Computed values

Within PBEsol, FePtPdNi (Pmmm) (+2% uniaxial strain along [001]) is found to have a net magnetization of 1.19 μB/atom. Within r2SCAN, SrPd2Sb2 (P4/nmm) is found to have an enthalpy of formation of -0.84 eV per atom. Within PBE, CoAuCu2Sn4 (P3m1) is found to have a cell length a of 4.131 Å, a c-axis lattice parameter of 10.64 Å, a crystal density of 9.063 g/cm^3 and a ⟨dNN⟩ of 2.630 Å. In experiments on TaNO (C2/m), the optical gap is 2.15 eV (roughly, at an unstated temperature). TaNO (No. 12) was studied in PBE, where its calculated band gap Eg equals 2.36 eV. Within PBEsol, zirconium monosilicide (No. 65) (in the TiSi lattice) is found to have a near-Fermi-level density of states (DOS, window half-width ≈ 0.2 eV) of 0.339 states/eV per atom. SnAg2Cl6 (No. 128) was studied in LDA, where its average electron effective mass equals 0.41 m_e. Within TPSS, tungsten trisulfide (No. 221) is found to have a B0 of 100 GPa. Within PBEsol, CuAgCl2 (P-4m2) (at 3 GPa) is found to have a lowest zone-center optical phonon frequency (negative if imaginary) of 13.55 cm-1. Within PBE, ordered Mg0.5Zn0.5Se (No. 156) (remark: without LO-TO splitting) is found to have a highest optical phonon frequency at Γ of 313 cm-1. Within PBEsol, Co2RbKO3 (No. 166) (in the KRbSn2O3 lattice) is found to have a ⟨dNN⟩ of 2.101 Å and a Co-site bond length averaged over the 3 nearest neighbours of 1.780 Å. In the lab, TiO2 (P42/mnm) shows a static permittivity of 96 (rutile). Within LDA, rutile (titanium dioxide) (remark: doubtful) is found to have a static relative permittivity of 179.3. Within LDA, InAlPSb (R3m) (+2% biaxial strain in the (0001) plane, other dimensions held) is found to have an E(ε) − E(0) of 9.560 meV atom⁻¹ and a mean biaxial stress (tension positive) of 2.765 GPa. In2ZnSiO6 (No. 148) (+3% isotropic strain within the (0001) plane) was studied in PBEsol, where its E(ε) − E(0) equals 23.54 meV atom⁻¹ and its mean biaxial stress (tension positive) equals 11.44 GPa. Within PBEsol, PbSi2C3 (No. 119) is found to have a B0 of 175 GPa. Within revPBE, tetramanganese nitride (No. 215) (remark: doubtful) is found to have a near-Fermi-level density of states (DOS, window half-width ≈ 0.2 eV) of 1.294 states/eV per atom. Within revPBE, HfGeN2 (P4/mmm) is found to have a Debye temperature from elastic constants of 423.0 K.